First-principles data

compound & space group & system & experimental value & method & remark & calculated bandgap energy [eV] \\
\hline
Mg(OH)$_{2}$·H$_{2}$O & C2 & - & - & vdW-DF-cx & - & 3.58 \\
AuCsI$_{2}$ & I4/mcm & - & - & PBE & - & 3.03 \\
half-Heusler RuTiSb & F$\bar{4}$3m & - & - & PBE & - & 0.00 \\
SrMg2P2 & P-3m1 & - & - & r²SCANh & - & 2.27 \\
IrAsTe & Pca2$_{1}$ & - & - & HSE06 & - & 1.35 \\
orthorhombic DyPd2Si & Pnma & - & - & r2SCAN & 4f levels left out & 0.00 \\
HgPbCs$_{2}$F$_{6}$ & Fm$\bar{3}$m & - & - & HSE06 & - & 1.31 \\
FeLiSe$_{2}$ & R3m & - & - & HSE06 & - & 1.50 \\
Ca3SnH2 & Cmcm & - & - & r2SCAN & - & 0.39 \\
beta-Cu(HCO$_{2}$)$_{2}$ & - & - & - & r2SCAN & - & 1.83 \\
PbCaNaK & F$\bar{4}$3m & - & - & HSE06 & - & 0.49 \\
1T-HfSe$_{2}$ & - & - & band gap = 1.1 eV & r2SCAN & - & 0.90 \\
anatase HfO$_{2}$ & - & - & HfO2 (monoclinic, P21/c): band gap = 5.7 eV & r²SCANh & - & 5.93 \\
Na2SrTiO4 & I-4 & - & - & r²SCANh & - & 4.81 \\
NaRbO & P4/nmm & - & - & HSE06 & - & 3.68 \\
Fe$_{2}$Cs$_{3}$O$_{4}$ & Immm & - & - & r²SCAN+rVV10 & - & 1.01 \\
orthorhombic TlSrI3 & Pnma & - & - & HSE06 & - & 4.19 \\
Ru$_{2}$NaK$_{3}$O$_{8}$ & P$\bar{3}$m1 & - & - & r2SCAN & - & 1.24 \\
CuS$_{2}$ & Pnma & no spin & CuS2 (Pa-3): band gap = 0 eV (a metal, no gap) & r2SCAN & - & 0.00 \\
Fe$_{4}$NiLiO$_{8}$ & R3m & - & - & r²SCAN+U & - & 0.58 \\
Hf$_{3}$Cd$_{2}$O$_{8}$ & C2/m & - & - & r²SCANh & - & 4.49 \\
PtMnF$_{8}$ & Imm2 & - & - & PBE & - & 1.21 \\
RuSi$_{4}$P$_{4}$ & C2 & - & RuSi4P4 (P1): band gap = 1.9 eV (powder, diffuse reflectance) & HSE06 & - & 1.58 \\
orthorhombic TiY$_{2}$O$_{5}$ & - & - & - & HSE06 & - & 5.26 \\
Cu2TiCl6 & R-3 & - & - & DD-r²SCANH with spin-orbit coupling & - & 1.78 \\
Rb$_{5}$Te$_{3}$ & I4/m & - & - & HSE06 & - & 1.03 \\
MgRbCsGe$_{4}$ & F$\bar{4}$3m & - & - & HSE06 & - & 1.59 \\
Cu$_{2}$ScLi$_{3}$Ge$_{2}$ & I$\bar{4}$2d & - & - & PBE & - & 0.00 \\
RhYbAs & P$\bar{6}$2m & - & - & r2SCAN & - & 0.00 \\
AgCsCl$_{2}$ & R$\bar{3}$m & - & AgCsCl2 (Cmcm): band gap = 4.17 eV (powder, UV-vis absorption) & r2SCAN & - & 3.59 \\
PtTl$_{2}$S$_{2}$ & Pbam & - & - & HSE06 & - & 0.49 \\
TaBiCs$_{2}$O$_{6}$ & Fm$\bar{3}$m & - & - & HSE06 & - & 1.27 \\